PtCo5WTi (Pmm2) was studied in HSE, where its volume per atom equals 11.7 Å³/atom.
Ba2UPbO6 (Fm-3m) was studied in PBEsol+U, where its volume per atom equals 17.7 Å³/atom.
Ga3Ni2Co2Hf (P-4m2) was studied in r²SCAN, where its volume per atom equals 12.6 Å³/atom.
Ni5Pd2Co5 (C2/m) (-1% biaxial strain in the (010) plane) was studied in r²SCAN, where its volume per atom equals 11.4 Å³/atom.
Within GAM, Co3CuMg2 (P3m1) (at 4.5 GPa) is found to have a volume per atom of 13.3 Å³/atom.
Within r²SCAN, NbSc2KO6 (C2/m) is found to have a volume per atom of 12.6 Å³/atom.
Au5Ag5Pt2 (Pmmm) (-1% uniaxial strain along [010]) was studied in EAM (force field), where its volume per atom equals 16.3 Å³/atom.
Within GGA-PBEsol, corundum-type vanadium trioxide (-1% biaxial strain in the (11-20) plane) (remark: doubtful) is found to have a volume per atom of 9.3 Å³/atom. Measurements on unstrained V2O3 (R-3c) find a volume of 9.86 Å³/atom (diffraction).
Within PET-OMat-S (machine-learned potential), PdMnCo2 (P4/nmm) is found to have a volume per atom of 12.5 Å³/atom.
Within r2SCAN+SOC, WTl2Br6 (Fm-3m) is found to have a volume per atom of 30.8 Å³/atom.
Ag4Sr2Si3 (I-4m2) was studied in GGA-PBEsol, where its volume per atom equals 21.5 Å³/atom.
K2NaLaF6 (P4/mcc) was studied in r²SCAN, where its volume per atom equals 17.7 Å³/atom.
Ag8Au (I4/mmm) was studied in GGA-PBEsol, where its volume per atom equals 16.7 Å³/atom.
Within r²SCAN, ZnCa2Te3 (Immm) is found to have a volume per atom of 29.8 Å³/atom.
TiNi5Cu2 (I4/mmm) (-1.6% biaxial strain in the (001) plane) was studied in r2SCAN+rVV10, where its volume per atom equals 10.9 Å³/atom.
Sc2AsBi (P4/mmm) was studied in HSE, where its volume per atom equals 23.8 Å³/atom.